## HfMoN (space group P3m1)
DFT-LDA results
N(E) within ~0.2 eV of EF: 0.296 states/eV per atom
Fermi velocity averaged over the Fermi surface: 5.990 10⁵ m/s

## V2PbBaSe6 (space group P-6m2, No. 187)
PW91 results
N(E) within ~0.2 eV of EF: 0.780 states/eV per atom
spin polarization around the Fermi energy: 72.12 %
maximum local spin moment: 1.067 μB

## B2NAs (space group P-3m1, No. 164), in the B2NP lattice
vdW-DF-C09 results
N(E) within ~0.2 eV of EF: 0.238 states/eV per atom

## AgSe (space group F-43m)
LDA (VWN) results
N(E) within ~0.2 eV of EF: 0.851 states/eV per atom
Fermi velocity averaged over the Fermi surface: 5.260 10⁵ m/s

## beta′-ZnAg (space group Pm-3m, No. 221), (001) in-plane biaxial strain of -2.25%, no out-of-plane cell relaxation
LAK results
N(E) within ~0.2 eV of EF: 0.241 states/eV per atom
Fermi velocity averaged over the Fermi surface: 15.06 10⁵ m/s
average of the two in-plane principal stresses (tension taken as positive): -4.077 GPa

## Co2PdPtCu4 (space group P4mm), at 15 GPa
DFT (PBEsol) results
N(E) within ~0.2 eV of EF: 0.697 states/eV per atom
spin polarization around the Fermi energy: -47.31 %
maximum local spin moment: 1.714 μB

## WVO4 (space group P-6m2)
PBE+D3(BJ) results
N(E) within ~0.2 eV of EF: 0.306 states/eV per atom
spin polarization around the Fermi energy: -61.40 %
maximum local spin moment: 0.562 μB

## Ge7Si (space group Cm, No. 8)
GFN1-xTB (tight binding) results
N(E) within ~0.2 eV of EF: 0.042 states/eV per atom

## WNbS2Se2 (space group P-6m2, No. 187), 1.5 GPa
r2SCAN meta-GGA results
N(E) within ~0.2 eV of EF: 0.435 states/eV per atom

## InAg2Au (space group Fm-3m, No. 225), 3 GPa
WC results
N(E) within ~0.2 eV of EF: 0.252 states/eV per atom
Fermi velocity averaged over the Fermi surface: 13.95 10⁵ m/s

## WC-type niobium nitride (space group P-6m2, No. 187), [0001] axis strained uniaxially by +1%
DFT (PBEsol) results
N(E) within ~0.2 eV of EF: 0.112 states/eV per atom
elastic strain energy: 2.312 meV per atom
σ (uniaxial, tension positive): 7.413 GPa

## rock-salt TaC (space group Fm-3m)
DFT (PBE) results
N(E) within ~0.2 eV of EF: 0.320 states/eV per atom
Fermi velocity averaged over the Fermi surface: 9.473 10⁵ m/s
total-energy difference E − E_P-62m: -492.9 meV per atom
Hill shear modulus: 220.5 GPa
modulus of elasticity (Hill average): 540.8 GPa
measured: shear modulus 216 GPa (room-temperature experiment of Brown et al. 1966), Young's modulus 560 GPa